Within rSCAN, rock-salt strontium telluride (uniaxial [001] strain of -1.2%) is found to have an atomic volume of 37.4 A^3/atom. Within PET-OMat-S (machine-learned potential), Cs$_{2}$PtC$_{2}$ in P$\bar{3}$m1 ((10$\bar{1}$0) plane strained biaxially by -0.75%) is found to have an atomic volume of 29.8 A^3/atom. Experimentally, unstrained Cs2PtC2 (P-3m1) has a volume of 28.71 Å³/atom (diffraction). Within LDA (VWN), B2 TiCo in Pm-3m (-2.25% uniaxial strain along [111], other dimensions held) is found to have a net magnetic moment μ of 0.00 μB per atom. Within rVV10, CdI2-type VCl2 in P-3m1 (remark: not the ground state) is found to have a stiffness matrix element C44 of 8.53 GPa and a maximum spin magnetic moment on a single atom of 2.457 μ_B. Within DFT-PBEsol, TaNb$_{2}$C$_{3}$ in P$\bar{6}$m2 ((0001) plane strained biaxially by +1.2%) is found to have an atomic volume of 13.2 A^3/atom. A sheet of BP was studied in RPBE, where its ionization potential (IP) equals 5.08 eV. Within DFT-PBEsol, ordered Na$_{0.5}$Li$_{0.5}$BF$_{4}$ in Amm2 ((010) in-plane biaxial strain of +1%, no out-of-plane cell relaxation) is found to have an avg. NN distance r$_{NN}$ of 1.536 Å, a shortest B nearest-neighbour distance of 1.401 Å and a distance from boron to the furthest atom in its first coordination sphere of 1.418 Å. Within WC, Ga3PAs2 in Imm2 is found to have a conduction-band effective mass of 0.05 m0. Within DFT-r2SCAN, selenium (Se) in C2/m (at 6 GPa) is found to have a lattice constant a of 6.592 Å, a lattice parameter b of 3.700 Å, a c lattice constant of 5.168 Å, a ρ of 6.244 g/cc, an avg. NN distance r$_{NN}$ of 2.620 Å and a shortest Se nearest-neighbour distance of 2.602 Å. Measurements on Se (hexagonal-rhombohedral, gray, P3121) at ambient pressure find a density of 4.8 g/cm³. Within DFT (LDA), MnCuAsBr in P3m1 (at 4 GPa) is found to have a net magnetic moment μ of 0.98 μB per atom. VW3 in Cmmm (+1% biaxial strain in the (001) plane) was studied in DFT-r2SCAN, where its calculated energy gap equals 0.00 eV. Within SevenNet-l3i5 (machine-learned potential), W$_{3}$CrO$_{12}$ in P4/mmm (remark: without LO-TO splitting) is found to have an ω$_{max}$(Γ) of 1041 1/cm. GaAl5P6 in Cm (+2% biaxial strain in the (100) plane) was studied in DFT (LDA), where its conduction-band effective mass equals 0.35 m0. ScAlNb$_{2}$O$_{8}$ in Cm was studied in DFT-r2SCAN, where its calculated direct gap E$_{g}$,dir equals 4.117 eV. LaF3 in Pnma (-0.5% uniaxial strain along [100]) was studied in HSE06+D3(BJ)-ATM, where its calculated energy gap equals 9.68 eV. As measured, unstrained LaF3 (P-3c1) has a band gap of 9.7 eV. Ni$_{2}$HgGe in Fm$\bar{3}$m was studied in MACE-MPA-0 (machine-learned potential), where its atomic volume equals 14.5 A^3/atom. Within PBE+U, LiPbV$_{2}$F$_{9}$ in C2/c is found to have a ΔE$_{f}$ of -3.10 eV per atom. Within DFT (LDA), cesium chloride (CsCl) in Pm$\bar{3}$m ((110) plane strained biaxially by -1.5%) is found to have an atomic volume of 30.8 A^3/atom. When unstrained CsCl (Pm-3m) is measured, the volume is 34.84 Å³/atom (diffraction). Within BKS (force field), alpha-quartz SiO2 in P3221 is found to have an atomic volume of 12.7 A^3/atom. As measured, it has a volume of 12.58 Å³/atom (diffraction). In$_{2}$GeSiO$_{7}$ in Cm was studied in DFT-r2SCAN, where its arithmetic mean of the Voigt and Reuss shear moduli equals 58.09 GPa and its Hill Young's modulus E$_{H}$ equals 154.3 GPa. Within DFT-PBEsol, theta-Al2O3 in C2/m (+1% biaxial strain in the (001) plane) is found to have a calculated energy gap of 4.42 eV. Experiment gives unstrained Al2O3 (θ, C2/m) a band gap of 7.4 eV. Within PET-OMat-S (machine-learned potential), NiAg in P-6m2 is found to have an atomic volume of 14.3 A^3/atom. ordered In$_{0.75}$Ga$_{0.25}$Se in P3m1 was studied in MACE-MPA-0+D3(BJ) (machine-learned potential), where its bulk modulus B$_{0}$ equals 28 GPa. Within DFT-PBEsol, In$_{2}$AlSb$_{2}$As in Imm2 is found to have a ΔE$_{f}$ of -0.13 eV per atom.